Calculations on M-YTaO4 in C2/c with vdW-DF yield an atomic volume of 13.0 A^3/atom. When YTaO4 (P2/c) is measured, the volume is 12.21 Å³/atom (diffraction).
Calculations on a 2D sheet of hafnium ditelluride (HfTe2) with DFT (LDA) yield a unit cell dimension a of 3.843 Å, a mean nearest-neighbour distance of 2.841 Å and a z_max − z_min of the atomic positions of 3.549 Å.
Calculations on lead titanium oxide (PbTiO3) in P4mm, no. 99 with MACE-MPA-0+D3(BJ) (machine-learned potential) yield an atomic volume of 13.0 A^3/atom. Experimentally, PbTiO3 (P4mm) has a volume of 12.67 Å³/atom (158 K, diffraction).
Calculations on wurtzite zinc(II) sulfide (started as wurtzite) with SevenNet-l3i5 (machine-learned potential) yield a relative total energy (P63mc phase taken as zero) of 6.67 meV per atom.
Calculations on AlAs4BGa2 in P3m1, no. 156 with DFT-HSE06 yield a calculated minimum vertical band gap of 0.603 eV.
Calculations on open-framework Si (Si24) in Cmcm with SCC-DFTB (tight binding) yield a polycrystalline transverse sound velocity of 4.835 km s⁻¹ and an elastic Debye temperature θ_D of 570.8 K. When Si (Fd-3m) is measured, the transverse speed of sound is 5.34 km/s. When Si (diamond, Fd-3m) is measured, the Debye temperature is 658 K (below 4 K).
Calculations on lutetium trifluoride (LuF3) in P-3m1, no. 164 with PET-OMat-S+D3(BJ) (machine-learned potential) yield an atomic volume of 13.6 A^3/atom.
With DFT-PBE, we obtain for Bi3Sb in Cm, no. 8 (+0.75% uniaxial strain along [100]) a distance from Sb to its farthest first-shell neighbor of 3.034 Å.
Calculations on CoFe2Mn in R3m, no. 160 with PET-OMat-S (machine-learned potential) yield a formation energy per atom of 0.07 eV atom⁻¹.
With DFT-PBE, we obtain for lanthanum lutetium oxide (LaLuO3) in P3m1, no. 156 (+1.6% uniaxial strain along [0001]) (remark: doubtful) a mean nearest-neighbour distance of 2.284 Å and a shortest O–X distance (X in the first shell) of 2.158 Å.
With DFT (LDA), we obtain for nickel disilicide (NiSi2) in Fm-3m, no. 225 (-3% uniaxial strain along [001]) a density of states within about 0.2 eV of the Fermi energy of 0.290 states/eV per atom and a Fermi velocity averaged over the Fermi surface of 6.656 10⁵ m/s.
With DFT-PBEsol, we obtain for Bi2Fe2Rb in I4/mmm, no. 139 (spins alternating (110) planes) an atomic volume of 24.9 A^3/atom.
With DFT-PBE, we obtain for CNNbTa in P-6m2, no. 187 (-1% biaxial strain in the (0001) plane) a density of states within about 0.2 eV of the Fermi energy of 0.474 states/eV per atom.
Calculations on Se4TaW in P-6m2, no. 187 (+1.5% biaxial strain in the (0001) plane, other dimensions held) with PBE+D3(BJ) yield a mean nearest-neighbour distance of 2.577 Å, a shortest Ta–X distance (X in the first shell) of 2.593 Å and a distance from Ta to its farthest first-shell neighbor of 2.593 Å.
Calculations on B2NP in P3m1, no. 156 with DFT-HSE06 yield a calculated minimum vertical band gap of 1.822 eV.
Calculations on iron palladium (FePd) in Pm-3m, no. 221 with DFT-PBE (remark: not the ground state) yield a density of states within about 0.2 eV of the Fermi energy of 1.415 states/eV per atom, a Fermi velocity averaged over the Fermi surface of 2.769 10⁵ m/s, a spin polarization near the Fermi level of -84.65 %, an elastic stiffness c11 of 118.7 GPa, an elastic stiffness c12 of 176.6 GPa and an elastic stiffness c44 of 65.37 GPa.
With optB86b-vdW, we obtain for As4Cd2NbSb in Pmm2, no. 25 a formation energy per atom of 0.10 eV atom⁻¹.
With SevenNet-0 (machine-learned potential), we obtain for AsGe2S5V in P3m1, no. 156 (remark: doubtful: it includes the strain energy of another functional's geometry) a formation energy per atom of -0.27 eV atom⁻¹.
Calculations on α-zirconium monosilicide with SevenNet-l3i5 (machine-learned potential) yield an atomic volume of 17.9 A^3/atom. As measured, it has a volume of 17.41 Å³/atom (diffraction).
Calculations on Ga2ZnO4 in R3m with MACE-MPA-0 (machine-learned potential) yield an atomic volume of 11.1 A^3/atom.
Calculations on CuIO3 in P6_3, no. 173 with MACE-MPA-0 (machine-learned potential) (remark: doubtful: it relaxed to a cell whose proportions differ from the given one's by over 8%) yield a lowest zone-center optical phonon frequency (negative if imaginary) of 64.84 cm-1.
Calculations on Ti2CuAl in Pmmm (+4.5% shear strain between [001] and [100]) with DFT-r2SCAN yield a density of states within about 0.2 eV of the Fermi energy of 0.908 states/eV per atom.
With DFT-PBEsol, we obtain for Al2Nb in I4/mmm, no. 139 (at 6 GPa) a density of states within about 0.2 eV of the Fermi energy of 0.685 states/eV per atom and a Fermi velocity averaged over the Fermi surface of 4.640 10⁵ m/s.
Calculations on Ba2O6SnZr in P4/mmm, no. 123 with rigid-ion Morse (force field) yield a compression modulus of 167 GPa.